Computed values

Calculations on RhPd2Sb (F-43m) with DFT-r2SCAN yield a V/N of 15.8 Å³/atom.
With DFT-r2SCAN, we obtain for PtBaGe (Pnma) a V/N of 27.4 Å³/atom. In experiments on PtBaGe (P213), the volume is 25.59 Å³/atom (diffraction).
Calculations on Cs2RbK3F6 (C2/m) with DFT-r2SCAN yield a V/N of 22.1 Å³/atom.
With DFT-r2SCAN, we obtain for Zr2TiN3 (Immm) a V/N of 11.3 Å³/atom.
Calculations on SnZnCuZr (Pmmm) with DFT-r2SCAN yield a V/N of 17.5 Å³/atom.
With DFT-r2SCAN, we obtain for K3PO3S (R3c) a V/N of 20.3 Å³/atom.
Calculations on Al4Ga3ZnBa2 (P-4m2) with DFT-r2SCAN yield a V/N of 22.5 Å³/atom.
Calculations on sodium tetrahydroxocuprate (Pna21) with r2SCAN+U yield a V/N of 9.0 Å³/atom. Experimentally, it has a volume of 9.28 Å³/atom (diffraction).
With DFT-r2SCAN, we obtain for CuMo3O10·H2O (Pnma) a V/N of 12.3 Å³/atom.
With r2SCAN+rVV10, we obtain for AuSr6P2N (P21/c) a V/N of 29.3 Å³/atom.
Calculations on C9H7FN2O (P212121) with r2SCAN+rVV10 yield a V/N of 9.2 Å³/atom.
Calculations on WPdK2S4 (Fddd) with r2SCAN+rVV10 yield a V/N of 25.5 Å³/atom.
Calculations on CdZnO2 (Pc) with DFT-r2SCAN yield a V/N of 12.6 Å³/atom.
With r2SCAN+U, we obtain for Sr3CeC3O13P (R3m) a V/N of 12.9 Å³/atom. Measurements on it find a volume of 12.88 Å³/atom (diffraction).
With DFT-r2SCAN, we obtain for Zn2RuLa5 (Pbam) a V/N of 29.3 Å³/atom.
With DFT-r2SCAN, we obtain for Ga3Pt4Y2 (Cmce) a V/N of 17.8 Å³/atom.
Calculations on PdBaF5 (C2/c) with DFT-r2SCAN yield a V/N of 14.7 Å³/atom.
With DFT-r2SCAN, we obtain for InZr6Sc (P4/mmm) a V/N of 23.0 Å³/atom.
Calculations on Pt12Mn3Hf (P4/mmm) with DFT-r2SCAN yield a V/N of 15.2 Å³/atom.
With DFT-r2SCAN, we obtain for AlMnY (Imma) a V/N of 20.1 Å³/atom.
With r2SCAN+rVV10, we obtain for HgRaO2 (R-3m) a V/N of 25.2 Å³/atom.
With r2SCAN+rVV10, we obtain for YbMn2Sb2 (P-3m1) a V/N of 25.1 Å³/atom. Experimentally, YbMn2Sb2 (P-3m1) has a volume of 26.35 Å³/atom (diffraction).
Calculations on LiCs2Cl3 (C2/c) with r2SCAN+rVV10 yield a V/N of 32.5 Å³/atom.
Calculations on CrS2O8Br (C2/m) with r2SCAN+U+rVV10 yield a V/N of 13.8 Å³/atom.